DFT results

PBE run on Sn3Ge3P8 in R3, no. 146 finished: crystal density = 4.230 g/cm³, avg. NN distance r_NN = 2.421 Å, cell parameter a = 12.17 Å, unit-cell parameter c = 7.540 Å, avg. NN distance at the P site (3 neighbors) = 2.477 Å
PBEsol run on Cd2SSe in P3m1, no. 156, +1% uniaxial strain along [0001] finished: calculated band gap = 0.6 eV
PET-OMat-S (machine-learned potential) run on Fe2Co2Pt3 in I4mm finished: bulk elastic modulus = 192 GPa
PET-OMat-S (machine-learned potential) run on Ga-II in I-43d, no. 220, +3% uniaxial strain along [110] finished: atomic volume = 19 Å³ per atom; vs measured: unstrained Ga (Cmcm): volume 18.63 Å³/atom (220 K, diffraction)
PBE run on Hf-In compound HfIn in Pm-3m, no. 221 finished: calculated band gap = 0.0 eV
PBE run on MgNb2O6 in P-421m, +2.25% uniaxial strain along [110], other dimensions held finished: calculated band gap = 2.5 eV; vs measured: unstrained MgNb2O6 (Pbcn): optical gap 4.2 eV (single crystal, 15 K, optical absorption edge)
PBEsol run on barium strontium tantalum oxide (BaSrTa2O6) in Amm2, no. 38 (remark: doubtful) finished: density of states at the Fermi energy = 0.254 states/eV per atom
PBE run on Ru-Pt compound Ru5Pt in P-6m2, no. 187 finished: electronic DOS in a window of about ±0.2 eV centered on the Fermi energy = 0.911 states/eV per atom, arithmetic mean of the Voigt and Reuss shear moduli = 155.9 GPa, E_VRH = 399.0 GPa, stiffness matrix element C11 = 536.9 GPa, stiffness matrix element C12 = 187.1 GPa, stiffness matrix element C13 = 177.3 GPa
PBEsol run on gallium vanadium germanide (GaVGe2) in R3m, no. 160 finished: atomic volume = 16 Å³ per atom
PBEsol run on lead zirconium titanium oxide (Pb2ZrTiO6) in P4mm, no. 99 (remark: without LO-TO splitting) finished: maximum zone-center phonon frequency (no LO-TO splitting) = 765 1/cm
PBEsol run on In3AlP2As2 in Cm, no. 8 finished: crystal density = 4.771 g/cm³, avg. NN distance r_NN = 2.479 Å, cell parameter a = 13.79 Å, b lattice parameter = 4.161 Å, unit-cell parameter c = 7.186 Å, β (conventional cell) = 99.95 °
PBE+D3(BJ) run on Na3AsS4 in P-421c, no. 114, -1.2% biaxial strain in the (100) plane finished: atomic volume = 20 Å³ per atom
rigid-ion Morse (force field) run on MgZnO2 in P4/mmm, -1.6% uniaxial strain along [110] finished: atomic volume = 9 Å³ per atom
PBE run on strontium hafnium aluminum carbide (Sr3Hf3Al2C2) in P-4m2, no. 115 finished: calculated band gap = 0.0 eV
PBEsol run on Ti5Pt5Ge3Si2 in R3m, no. 160, -1.2% biaxial strain in the (0001) plane finished: out-of-plane strain normal to (0001) = 0.962 %
PBEsol run on HfTaCN in P3m1, no. 156 finished: atomic volume = 12 Å³ per atom